At the DFT-PBEsol level, a (001) film of RuFeIr3 (about 10 Å thick (on the ordered crystal's own axes)) shows an a of 2.694 angstrom, a lattice parameter b of 9.740 angstrom, a mean nearest-neighbour (NN) spacing of 2.580 angstrom and a separation of the outermost nuclei along the surface normal of 8.224 angstrom.
According to DFT-PBEsol, the Al$_{\mathrm{Ge}}$ defect (next to 3 Si and 1 Sn) in Sn$_2$Ge$_3$Si$_3$ (space group #156) (doped with 16.7% aluminum, biaxially strained by -1.5% in the ordered crystal's own (0001) plane) has an a of 4.033 angstrom, a c of 13.72 angstrom, an average distance from the dopant site to its 4 nearest neighbors of 2.520 angstrom and a relative change in volume per atom of 1.231 %.
According to DFT-r2SCAN, NpAl$_2$ (space group #227) (remark: doubtful: the cell isn't fully relaxed) has a density of states N(E) averaged over approximately E$_F$ ± 0.4 eV of 1.990 states/eV per atom, a spin polarization P close to the Fermi level of 79.31 % and a highest spin moment of any atom of 4.113 Bohr magnetons. Experiment gives it an ordered moment of 1.52 μB (polycrystal, for Np, 237Np Mössbauer hyperfine field).
According to DFT-HSE06, the (11$\bar{2}$0) facet of V$_2$CGe (space group #160) (7.4-Å-thick slab) (remark: doubtful) has a WF of 4.00 eV.